DFT results

LDA predicts that Ag in R-3m (+1.5% uniaxial strain along [1-100]) has a volume per atom of 16.4 Å^3/atom. In the lab, unstrained Ag (Fm-3m) shows a volume of 17.05 Å³/atom (293 K, diffraction).
GFN1-xTB (tight binding) predicts that Ge5Si in P3m1 (under 1 GPa pressure) (remark: without LO-TO splitting) has a highest optical phonon frequency at Γ of 327 1/cm.
MACE-MPA-0 (machine-learned potential) gives ordered LiTa0.5Nb0.5O3 in R-3 (+1% biaxial strain parallel to (10-10)) an energy difference ΔE with respect to the unstrained lattice of 2.060 meV/atom and an average in-plane stress (tensile positive) of 2.975 GPa.
PBE predicts that ordered Ba0.5Ca0.5HfO3 in Pmm2 (constrained to the BaCaTi2O6 lattice) has a calculated band-gap energy of 4.31 eV.